Simulation summary

a hybrid's calculation of manganese's light (HSE06 ΔSCF on r2SCAN+U's structure, scaled to measurement) predicts that garnet-type Ca$_3$Lu$_2$Ge$_3$O$_{12}$ has a luminescence energy of divalent manganese of 2.12 eV.
r²SCAN gives TaMoO$_4$(110) (P$\bar{4}$2$_1$m) an adsorption energy of intact H$_2$ (r²SCAN) of -0.42 eV.
r2SCAN+rVV10 predicts that GaB$_4$As$_5$(21$\bar{1}$) (C2) has a surface energy per unit area of 1.36 J/m^2.
r2SCAN+rVV10 predicts that Cs$_3$Pd$_6$Tl$_2$Pb$_2$Sn$_2$ (P$\bar{3}$m1) has a magnetization M of 0.00 μ_B/atom.
vdW-DF3-opt2 gives Si$_{39}$P$_2$Se$_{40}$S$_{39}$ (P1) a magnetization M of 0.00 μ_B/atom.
r²SCAN gives Pd$_4$Al$_3$Ge (R3) a G-modulus of 69 GPa and a Young's modulus (Y) of 182 GPa.
learned potential, on a structure that it relaxed and DFT didn't gives Rh$_4$SnBi$_4$Sb$_3$(100) (P1) a ΔE_O* (MLFF energy and relaxation, not DFT-relaxed) of 1.02 eV, a ML-potential ΔE$_{ads}$(OH) on the ML-relaxed, not DFT-relaxed, structure of 0.14 eV and a MLIP-predicted ΔE_O* − ΔE_OH* on a structure relaxed with the MLIP only of 0.88 eV.
r²SCAN predicts that CaSc$_4$O$_6$(110) (C2/m) has a surface energy per unit area of 1.46 J/m^2.
r²SCAN predicts that CoIr$_{14}$Ga$_{15}$Al (R3m) has a formation energy of -0.46 eV/atom.
HSE06 predicts that LaAcN₂ (Pmn2₁, No. 31) has a computed direct band gap of 1.60 eV and a computed fundamental gap including spin–orbit effects of 1.32 eV.
r²SCAN predicts that Y$_4$Mg$_3$Si$_2$(10$\bar{2}$) (P2/m) has a surface energy per unit area of 0.94 J/m^2.
r²SCAN gives NaCl-type scandium monoantimonide a formation energy of -1.12 eV/atom. Experimentally, it has a formation enthalpy of -224 kJ/mol (298 K, direct synthesis calorimetry).